Simulation summary

When Al7As16CdGa7Pb [No. 5] is calculated with DFT-r2SCAN, the density is 4.83 g/cm^3, the signed distance to the hull of all other phases (positive above) is 30 meV per atom and the cohesive energy per atom is 3.42 eV/atom. When ClF2Ga [No. 2] is calculated with DD-RSH-CAM, the bandgap calculated with the DD-RSH-CAM functional is 7.40 eV. We ran DFT-r2SCAN on Fe2GaZr [No. 225] (remark: the magnetic order is undecided) and found that its magnetization M is 1.18 μB per atom. When CrPt2 [I4/mmm] is calculated with DFT-r2SCAN, the maximum on-site magnetic moment is 2.82 Bohr magnetons, the magnetic polarization J is 0.00 T, the absolute spin polarisation at the Fermi level is 0.00 % and the energy change from FM to the most stable non-FM ordering is -382 meV per magnetic atom. When HfLi2N2 [No. 194] is calculated with DFT-r2SCAN, the computed minimum direct band gap is 1.87 eV. When CaCu3O12Ta2Ti2 [No. 201] is calculated with DFT-r2SCAN, the density is 6.88 g/cm^3, the signed distance to the hull of all other phases (positive above) is 70 meV per atom, the cohesive energy per atom is 6.22 eV/atom and the density of states at the Fermi energy is 0.37 per eV per atom. When Ba26NO26Sc [No. 107] is calculated with r2SCAN0, the computed bandgap is 3.23 eV. As measured, ZnO (P63mc) has a band gap of 3.37 eV (powder, 10 K, photoluminescence). We ran DFT (LDA) on h-BN-type ZnO [P63/mmc] and found that its computed minimum direct band gap is 1.10 eV.